Simulation summary

Mg3ZrO5 (Pc) by r2SCAN meta-GGA → cell volume per atom 10.6 A^3/atom
W2RuC (P-6m2), no spin by r2SCAN meta-GGA → cell volume per atom 12.7 A^3/atom
trigonal Al2Ni9Fe (P-3m1, #164) by r2SCAN meta-GGA → cell volume per atom 10.9 A^3/atom
monoclinic TiAsO3 (C2, #5) by r2SCAN+U+rVV10 → cell volume per atom 13.5 A^3/atom
trigonal Ti3SrO4 (P-3m1, #164) by r2SCAN+U → cell volume per atom 14.7 A^3/atom
rhombohedral AlMn3Er2 (R-3m, #166) by r2SCAN meta-GGA → cell volume per atom 19.6 A^3/atom
monoclinic W2AcAs5 (P21, #4), no spin by r2SCAN+rVV10 → cell volume per atom 22.1 A^3/atom
tetragonal MoAu2O6 (P42/mnm, #136) by r2SCAN meta-GGA → cell volume per atom 12.8 A^3/atom
trigonal Re3WC2 (P-3m1, #164) by r2SCAN meta-GGA → cell volume per atom 11.7 A^3/atom
monoclinic SnNiY2Se6 (P21/c, #14) by r2SCAN+rVV10 → cell volume per atom 23.0 A^3/atom
MgSiO3 post-perovskite (Cmcm) by r2SCAN meta-GGA → cell volume per atom 8.1 A^3/atom; vs experimental value: MgSiO3 (Pbca): volume 10.43 Å³/atom (diffraction)
tetragonal Ru2SrK2O7 (I4/mmm, #139) by r2SCAN meta-GGA → cell volume per atom 13.4 A^3/atom